* Zr4Rh4Si7 (space group I4/mmm): r2SCAN meta-GGA volume 15.4 Å³ per atom
* orthorhombic Cu₂GeSe₃ (space group Imm2, no. 44): r2SCAN meta-GGA volume 21.6 Å³ per atom [observed: Cu2GeSe3 (Cc): volume 21.48 Å³/atom (293 K, diffraction)]
* SrBe2F6 (space group I4/mcm): HSE06 hybrid DFT formation energy -3.60 eV per atom
* CuInTe2 (space group I-42d): HSE06 with spin-orbit coupling band gap with spin-orbit coupling in HSE06 0.93 eV, split-off energy of the valence edge in HSE06 0.727 eV, spin splitting at the valence edge in HSE06 0.000 meV, Rashba coefficient of the valence edge in HSE06 0.11 eV Å, spin splitting at the conduction edge in HSE06 0.000 meV, Rashba coefficient of the conduction edge in HSE06 0.16 eV Å [observed: band gap 1.06 eV]